DFT results

Formula, Symmetry, System, measured, Method, Remark, Result
wurtzite AlAs, P63mc, "(10-10) surface, 7.0 Å film", AlAs (F-43m): ionisation energy 6 eV, r²SCAN+D3(BJ), -, ionization energy 5.7 eV
GaAl3O6, R-3, -, "GaAl3O6 (alloy, R-3c): band gap 7.88 eV (film, XPS energy-loss onset)", r2SCAN, -, calculated band gap 5.7 eV
C(111) surface, #227, "14.4 Å film, hydrogen-capped", -, AM05, doubtful: it includes the strain energy of another functional's geometry, surface energy relative to the bulk and H2 molecules -0.772 J/m²
ordered Ga₀.₅Al₀.₅Sb₀.₅P₀.₅, #156, -, -, LAK, -, density of states within about 0.4 eV of the Fermi level 0.026 states/eV per atom